{"formula": "Tl3OAt", "sg": "P63/mmc", "case": "(10-10) surface, 12.4 Å film", "xc": "PBEsol", "valence band maximum below the vacuum level [eV]": 4.92}
{"formula": "CrInO3", "sg": "Pnma", "case": "(001) slab, slab thickness = 7.7 Å", "xc": "HISS", "remark": "not the ground state", "valence band maximum below the vacuum level [eV]": 7.07}
{"formula": "titanium dioxide", "sg": "Pnma", "case": "(001) slab, slab thickness = 18.1 Å", "xc": "PBEsol", "valence band maximum below the vacuum level [eV]": 6.65, "lab value": "TiO2 (P42/mnm): ionisation energy 7.57 eV (single crystal, (001) face, UPS work function plus XPS valence-band edge)"}
{"formula": "In2TeMoO8", "sg": "Cmmm", "case": "(010) slab, slab thickness = 3.5 Å", "xc": "HSE06", "valence band maximum below the vacuum level [eV]": 4.92}